ZrHfC2 (P4/mmm) | PET-MAD-S 1.6 (machine-learned potential) (remark: without LO-TO splitting) | highest zone-center phonon frequency 530 cm⁻¹
Ge2Si (C2/m) | GFN1-xTB (tight binding) (remark: without LO-TO splitting) | highest zone-center phonon frequency 385 cm⁻¹
Sc4AlN5 (R-3m) | PET-OMat-S (machine-learned potential) (remark: without LO-TO splitting) | highest zone-center phonon frequency 667 cm⁻¹
Sc2AsPO8 (I-4m2) | SevenNet-0+D3(BJ) (machine-learned potential) (remark: without LO-TO splitting) | highest zone-center phonon frequency 1009 cm⁻¹
TiTaSi2 (Cmmm), -3% equibiaxial strain in (001), other strain components zero | PBEsol (remark: without LO-TO splitting) | highest zone-center phonon frequency 414 cm⁻¹
Zr2S3Se (P3m1) | LDA (remark: without LO-TO splitting) | highest zone-center phonon frequency 338 cm⁻¹
rock-salt NaBr (Fm-3m), +4.5% biaxial strain in the (001) plane, other dimensions held | PW91 (remark: without LO-TO splitting) | highest zone-center phonon frequency 131 cm⁻¹ [experiment: NaBr (Fm-3m): highest zone-centre phonon 135 cm⁻¹ (film, far-infrared transmission)]
Hf2MgO5 (Cmcm) | SevenNet-0 (machine-learned potential) (remark: without LO-TO splitting) | highest zone-center phonon frequency 689 cm⁻¹
ScKPBr (R3m) | MACE-MPA-0 (machine-learned potential) (remark: without LO-TO splitting) | highest zone-center phonon frequency 279 cm⁻¹
RuCoSi4 (P4/mmm) | PET-OMat-S (machine-learned potential) (remark: without LO-TO splitting) | highest zone-center phonon frequency 343 cm⁻¹
argentic oxide (P42/mmc), (001) in-plane biaxial strain of +1.5% | PBEsol (remark: without LO-TO splitting) | highest zone-center phonon frequency 469 cm⁻¹
yttrium platinum antimonide (F-43m) | PBEsol (remark: without LO-TO splitting) | highest zone-center phonon frequency 185 cm⁻¹
Zn2Ta (Fd-3m) | MACE-MPA-0 (machine-learned potential) (remark: without LO-TO splitting) | highest zone-center phonon frequency 306 cm⁻¹
Ga3PAs2 (I-4m2) | r²SCAN (remark: without LO-TO splitting) | highest zone-center phonon frequency 355 cm⁻¹
AlIn2P3 (P3m1), at the lattice parameters of In2AlAs3 | r2SCAN+rVV10 (remark: without LO-TO splitting) | highest zone-center phonon frequency 389 cm⁻¹
GaInN2 (P-4m2) | r2SCAN+D4 (remark: without LO-TO splitting) | highest zone-center phonon frequency 637 cm⁻¹
aluminium nitride (Fm-3m) | r²SCAN (remark: without LO-TO splitting) | highest zone-center phonon frequency 475 cm⁻¹ [experiment: AlN (F-43m): highest zone-centre phonon 646 cm⁻¹ (film, infrared spectroscopic ellipsometry)]
SrPbNd4O8 (Amm2) | MACE-MPA-0 (machine-learned potential) (remark: without LO-TO splitting) | highest zone-center phonon frequency 518 cm⁻¹
Cd2AsCl (R3m) | optB88-vdW (remark: without LO-TO splitting) | highest zone-center phonon frequency 205 cm⁻¹
hexagonal trirubidium antimonide | PBEsol (remark: without LO-TO splitting) | highest zone-center phonon frequency 93 cm⁻¹
NbTaS4 (P-6m2), +2.4% equibiaxial strain in (0001), other strain components zero | rVV10 (remark: without LO-TO splitting) | highest zone-center phonon frequency 371 cm⁻¹
MoWN2 (P-6m2) | PBE (remark: without LO-TO splitting) | highest zone-center phonon frequency 497 cm⁻¹
Ti2ScKO6 (Amm2) | SevenNet-l3i5 (machine-learned potential) (remark: without LO-TO splitting) | highest zone-center phonon frequency 762 cm⁻¹
barium yttrium niobate (Fm-3m), +1% equibiaxial strain in (111), other strain components zero | PBE (remark: without LO-TO splitting) | highest zone-center phonon frequency 754 cm⁻¹ [experiment: unstrained Ba2YNbO6 (Fm-3m): highest zone-centre phonon 806 cm⁻¹ (powder, Raman)]
SnZnPAs (Pmm2), +1% [010] uniaxial strain | rev-vdW-DF2 (remark: without LO-TO splitting) | highest zone-center phonon frequency 300 cm⁻¹
Ta2Nb2CN3 (P4/mmm) | PET-OMat-S (machine-learned potential) (remark: without LO-TO splitting) | highest zone-center phonon frequency 562 cm⁻¹
anhydrite II (anhydrous calcium sulfate), (001) in-plane biaxial strain of -0.8% | PBEsol (remark: without LO-TO splitting) | highest zone-center phonon frequency 1110 cm⁻¹ [experiment: unstrained CaSO4 (Cmcm): highest zone-centre phonon 1160 cm⁻¹ (Raman)]
CdF2 (P42/mnm) | PBE (remark: without LO-TO splitting) | highest zone-center phonon frequency 428 cm⁻¹ [experiment: CdF2 (Fm-3m): highest zone-centre phonon 315 cm⁻¹ (300 K, Raman scattering)]
ScTaO4 (P-1), +0.5% uniaxial strain along [100] | PBEsol (remark: without LO-TO splitting) | highest zone-center phonon frequency 789 cm⁻¹
GaBAs2 (R3m), at the lattice parameters of GaBP2 | LDA (remark: without LO-TO splitting) | highest zone-center phonon frequency 730 cm⁻¹
hcp elemental ruthenium, +2% equibiaxial strain in (0001), other strain components zero | PBEsol (remark: without LO-TO splitting) | highest zone-center phonon frequency 255 cm⁻¹
In4P2AsSb (P-4m2), at 4 GPa | PBE+D4 (remark: without LO-TO splitting) | highest zone-center phonon frequency 327 cm⁻¹